First-principles data

HfTiGe$_{2}$O$_{8}$ (space group I$\bar{4}$, #82), at 4 GPa / DFT-PBEsol / lowest optical-branch frequency at the BZ center (negative for an imaginary mode) 141.3 cm-1 / one-third of the trace of the high-frequency dielectric tensor 5.644 / long-wavelength refractive index n$_{∞}$ averaged over polarisation directions 2.376 / signed birefringence (n$_{ε}$ − n$_{ω}$) -0.093
PbCl$_{4}$ (space group C2/c, #15), at 3 GPa / HSE06+D3(BJ) / lowest optical-branch frequency at the BZ center (negative for an imaginary mode) 39.55 cm-1
tetragonal Au2AgCoIn2 (space group P-4m2, no. 115) / DFT-HSE06 (remark: not the ground state; without LO-TO splitting) / highest Γ-point phonon frequency 159 cm-1
hcp In (space group P63/mmc), started as Cmcm / GAM / atomic volume 27.6 Å3/atom [measured: In (I4/mmm): volume 26.02 Å³/atom (diffraction)]
Ba$_{3}$STe$_{2}$ (space group I4/mmm, #139) / MN15 / calculated lowest direct bandgap 3.382 eV
AlB$_{2}$ (space group P6/mmm, #191), uniaxial ε_[11$\bar{2}$0] = +2.4%, ε$_{⊥}$ = 0 / MACE-MPA-0 (machine-learned potential) (remark: without LO-TO splitting) / highest Γ-point phonon frequency 617 cm-1 [measured: unstrained AlB2 (hexagonal AlB2-type, P6/mmm): highest zone-centre phonon 980 cm⁻¹ (Raman scattering)]
ZnMoN$_{2}$ (space group P6$_{3}$/mmc, #194), under biaxial strain of +1% in the (0001) plane, other dimensions fixed / DFT-HSE06 / calculated band-gap energy 0.95 eV
LaInSe3 (space group P21/m) / rev-vdW-DF2 / calculated lowest direct bandgap 0.956 eV
NaInS$_{2}$ (space group P3m1, #156) / PET-OMat-S (machine-learned potential) / elastic constant C$_{11}$ 76.66 GPa / elastic constant C$_{12}$ 35.68 GPa / elastic constant C$_{13}$ 22.65 GPa / elastic constant C$_{33}$ 86.69 GPa / elastic constant C$_{44}$ -4.87 GPa
BaMgCu$_{2}$ (space group R$\bar{3}$m, #166) / PET-OMat-S (machine-learned potential) / bulk modulus 37 GPa
P$_{4}$Te$_{3}$ (space group R$\bar{3}$m, #166) / PET-OMAD-S (machine-learned potential) (remark: without LO-TO splitting) / highest Γ-point phonon frequency 307 cm-1
SrCrO4 (space group I41/amd) / PET-MAD-S 1.6 (machine-learned potential) / bulk modulus 67 GPa
LiPt$_{2}$Au$_{9}$ (space group P$\bar{3}$m1, #164) / DFT-PBEsol / calculated band-gap energy 0.00 eV
CsK$_{2}$Au$_{3}$Bi$_{2}$ (space group R$\bar{3}$m, #166) / PET-OMAD-S (machine-learned potential) / Γ-point frequency of the computational cell's topmost phonon branch 163.2 cm-1
BaHgAsH (space group P4/nmm, #129), -0.5% isotropic strain within the (001) plane / DFT-HSE06 (remark: doubtful: it relaxed to a cell whose proportions differ from the given one's by over 8%) / density of states within about 0.2 eV of the Fermi energy 0.066 states/eV per atom / strain energy 0.225 meV per atom / mean in-plane stress σ$_{∥}$ (positive = tensile) -0.345 GPa
BaScAgSe$_{3}$ (space group Cmcm, #63) / DD-PBE0 / calculated band-gap energy 1.67 eV